When AgTa₂ [P3̄m1] (lattice fixed to that of Mo₂Ag) is calculated with EAM (force field) (remark: without LO-TO splitting), the highest zone-center phonon is 189 cm⁻¹.

When RhAl (rhodium aluminide) [P6₃/mmc] is calculated with PET-OMAD-S (machine-learned potential), the formation energy is -0.76 eV per atom. As measured, RhAl (Pm-3m) has a formation enthalpy of -212.7 kJ/mol (powder, direct synthesis calorimetry).

When B1 tantalum(IV) carbide (pressure: 8 GPa) is calculated with PET-OMAD-S (machine-learned potential), the longitudinal speed of sound in a polycrystal is 6.091 km/s, the transverse speed of sound in a polycrystal is 3.307 km/s and the elastic Debye temperature is 499.0 K. In the lab, TaC (NaCl type, Fm-3m) at ambient pressure shows a Debye temperature of 572 K (from elastic constants).

When ordered Sn₀.₃₇₅Si₀.₆₂₅ [P4̄3m] is calculated with LAK (remark: doubtful), the electron effective mass is 0.20 electron masses.

We ran r2SCAN+D4 on zinc-blende CdTe [F-43m] (-1% biaxial strain in the (110) plane) and found that its electron effective mass is 0.09 electron masses. Experiment gives unstrained CdTe (F-43m) an electron mass of 0.11 m_e (density-of-states).

We ran MS2 on cubic titanium(IV) carbide (pressure: 3 GPa) and found that its density of states within about 0.2 eV of the Fermi level is 0.130 states/eV per atom.

We ran DFT-PBEsol on Al₃NiAgIr [P4mm] and found that its formation energy is -0.56 eV per atom.

We ran PET-OMAD-S (machine-learned potential) on NaInO2 [R-3m] and found that its shear modulus (Hill average) is 56.92 GPa, its Young's modulus (Hill average) is 141.9 GPa, its elastic constant C11 is 216.2 GPa, its elastic constant C12 is 72.02 GPa, its elastic constant C13 is 39.53 GPa and its elastic constant C33 is 137.2 GPa.

When AlGaO₃ [R3m] is calculated with DFT (LDA), the calculated band gap is 1.88 eV. As measured, AlGaO3 (alloy, R-3c) has a band gap of 6.45 eV (film, XPS energy-loss onset).

When Be2C [Fm-3m] is calculated with PBE+D3(BJ), the calculated band gap is 1.17 eV.

We ran PBE0@PBE on hexagonal diamond Si [P63/mmc] and found that its calculated smallest direct gap is 2.318 eV. As measured, Si (phase not stated) has a smallest direct gap of 3.4 eV (4 K).

When GaAlP2 [P3m1] is calculated with PET-OMAD-S (machine-learned potential), the mean lattice thermal conductivity at 300 K is 42.90 W/(m K), the lattice thermal conductivity across the c axis at 300 K is 46.67 W/(m K), the lattice thermal conductivity along the c axis at 300 K is 35.37 W/(m K) and the mean lattice thermal conductivity at 300 K with a single isotope of each element is 43.86 W/(m K).

When ordered Cd₀.₅Hg₀.₅Se [P4̄m2] is calculated with MS2 (remark: doubtful: it includes the strain energy of another functional's geometry), the energy of mixing from HgSe and CdSe in the F-43m structure is 4.500 meV/atom.

When cubic zinc monosulfide (under biaxial strain of +1.6% in the (001) plane, other dimensions fixed) is calculated with PBE0@PBE, the calculated smallest direct gap is 3.970 eV. Measurements on unstrained ZnS (F-43m) find a band gap of 3.7 eV (295 K, optical transmission).

When ZnMgSSe [Pmm2] (biaxial ε_∥ = +1.6%, (010) plane) is calculated with DFT-PBEsol, the lattice constant a is 4.018 Å, the lattice constant b is 3.947 Å, the lattice constant c is 5.756 Å, the density is 3.651 g/cm³, the mean distance to the nearest neighbour is 2.413 Å and the shortest distance from Se to its first shell of neighbours is 2.444 Å.

When TaTiMo [P3m1] is calculated with DFT-r2SCAN, the elastic constant C33 is 260.9 GPa, the elastic constant C44 is 90.23 GPa, the Drude plasma energy (mean over directions) is 4.867 eV, the Drude plasma energy (in the basal plane) is 4.351 eV, the Drude plasma energy (along c) is 5.762 eV and the resistivity times mean free path, ρλ (mean over directions) is 8.648 10⁻¹⁶ Ω m².